formula; symmetry; case; method; V/N [Å³ per atom]; experiment
Au2CeSi2; I4/mmm; -; DFT (r2SCAN); 19.1; volume = 19.16 Å³/atom (diffraction)
GaYO2S; P4mm; -; TM; 15.5; -
TaSb2N3; P4/mmm; -; MACE-MPA-0 (machine-learned potential); 15.1; -
CaGeTe2; R-3m; at 3 GPa; DFT (r2SCAN); 28.2; -
TiZrSe3S3; Pm; -; r2SCAN+D3(BJ); 21.1; -
KNaAu2Te2; P-3m1; -; MACE-MPA-0 (machine-learned potential); 30.7; -
Ti3Fe2Zn; P4/mmm; -; HSEsol; 13.1; -
Cd2GeS4; I-42m; -; DFT-PBEsol; 24.5; -
CuYOSe; P4/nmm; -; MACE-MPA-0 (machine-learned potential); 17.0; -
TaMoZnPt; Pmmm; -; optB88-vdW; 15.7; -
MgCa3O; Pm-3m; -; DFT (LDA); 22.6; -
anatase-type SnO2; I41/amd; -; DFT (r2SCAN); 13.7; SnO2 (P42/mnm): volume = 11.91 Å³/atom (diffraction)